First-principles data

## cubic perovskite EuLiH3, lithium-site copper, 1 in every 7 substituted
HSE03 results
N(E) within ~0.4 eV of E_F: 0.005 states/eV per atom
net magnetic moment of the simulation cell (spin only): 49 μB
maximum spin magnetic moment on a single atom: 6.865 μB

## B2 FeSi, iron-site arsenic, 1 in every 16 substituted
DFT-r2SCAN results
N(E) within ~0.4 eV of E_F: 0.596 states/eV per atom

## wolframite-type TaScO4
evGW@r2SCAN results
onset of the high-absorption region (α ≥ 10/μm): 7.036 eV
R at 589 nm: 11.52 %
refractive index at 589 nm: 2.028
imaginary part of the refractive index at 589 nm: 0.000
refractive index at 193 nm: 2.563
imaginary part of the refractive index at 193 nm: 0.000

## WRh2Co (Amm2)
WC results
N(E) within ~0.4 eV of E_F: 0.737 states/eV per atom
spin polarisation in the vicinity of the Fermi level: -3.13 %
maximum spin magnetic moment on a single atom: 0.574 μB

## NiAu5Cu6 (Cmmm), (010) surface, 17.5 Å film
HISS results
N(E) within ~0.2 eV of E_F: 0.195 states/eV per atom

## Hf3Ta2NbN6 (P3m1), neutral Nb vacancy, 48-atom cell, from the pure elements
PET-MAD-S 1.6 (machine-learned potential) results
defect formation enthalpy ΔH_f: 3.17 eV

## MgAuCu2 (P4/mmm), neutral Mg vacancy, 32-atom cell, from the pure elements
DFT-PBEsol results
defect formation enthalpy ΔH_f: 1.74 eV

## Ca2Ag4Al5 (Fmmm), neutral Ca interstitial, 33-atom cell, from the pure elements
MACE-MPA-0 (machine-learned potential) results
defect formation enthalpy ΔH_f: 0.22 eV

## monoclinic Hg3SSe2 (Cc, #9)
DFT-r2SCAN results
unit-cell edge length a: 7.463 angstrom
b: 12.94 angstrom
lattice parameter c: 7.460 angstrom

## tetragonal AlNiCo2 (P4/mmm, #123), aluminum-site tin, 1 in every 8 substituted
DFT-PBEsol results
N(E) within ~0.4 eV of E_F: 1.195 states/eV per atom
spin polarisation in the vicinity of the Fermi level: -62.31 %
net magnetic moment of the simulation cell (spin only): 21.93 μB
maximum spin magnetic moment on a single atom: 1.343 μB

## monoclinic Mo5W5Nb2 (C2/m, #12), neutral tungsten vacancy defect (next to 6 Mo and 2 W), calculated in a cell of 36 atoms
vdW-DF-C09 results
N(E) within ~0.4 eV of E_F: 0.590 states/eV per atom

## epsilon1-Cu3Ge, (100) surface, t_film = 10.4 Å
WC results
N(E) within ~0.2 eV of E_F: 0.349 states/eV per atom

## Cu3Au5In (Imm2)
SOGGA results
formation energy per atom: -0.06 eV per atom

## orthorhombic PdZr2Si2 (Immm, #71), (100) surface, t_film = 7.6 Å
DFT (LDA) results
N(E) within ~0.2 eV of E_F: 0.823 states/eV per atom

## monoclinic Pt5Rh2 (C2/m, #12)
OFR2 results
N(E) within ~0.2 eV of E_F: 1.857 states/eV per atom

## Sn2S3Te (P1), Cl substituting for Te (site 1 of 2), 1 in 4
DFT-r2SCAN results
remark: doubtful: it includes the strain energy of another functional's geometry
energy of substitution: -1.35 eV

## monoclinic Nb4Ta2Si5 (C2/c, #15), tantalum-site hafnium, 1 in every 8 substituted
DFT-PBEsol results
energy of substitution: -0.02 eV

## trigonal Sn5Ge2Si5 (P3m1, #156), neutral silicon-on-germanium antisite (site 2 of 2), calculated in a cell of 36 atoms
r2SCAN+SOC results
N(E) within ~0.4 eV of E_F: 0.070 states/eV per atom

## tetragonal NbZrN (P4/nmm, #129), (101) surface, t_film = 9.1 Å
DFT-r2SCAN results
vacuum work function: 3.90 eV

## rhombohedral ZnGaInO4 (R3m, #160), indium-site gold, 1 in every 4 substituted
LDA (VWN) results
remark: doubtful: the moment doesn't fit the electron count, so bands are partly filled on this k-mesh
calculated largest gap near E_F: 0.725 eV
calculated E_LUMO − E_HOMO: 0.000 eV
experiment: undoped ZnGaInO4 (R-3m): band gap 3.27 eV (powder, optical gap)

## orthorhombic Ni4PtFe2Mn (Amm2, #38)
DFT-r2SCAN results
magnetic moment per atom: 1.66 μ_B/atom

## Zr2TiC3 (I4/mmm), neutral H interstitial, 30-atom cell
DFT-PBEsol results
N(E) within ~0.4 eV of E_F: 0.178 states/eV per atom

## monoclinic MoCa2O5 (C2, #5), (100) surface, t_film = 8.6 Å
DFT (LDA) results
remark: doubtful: it includes the strain energy of another functional's geometry
surface energy γ: 1.11 J/m2

## tetragonal RhIr2Fe (I4/mmm, #139), (100) surface, t_film = 3.8 Å
r2SCAN+rVV10 results
vacuum work function: 5.16 eV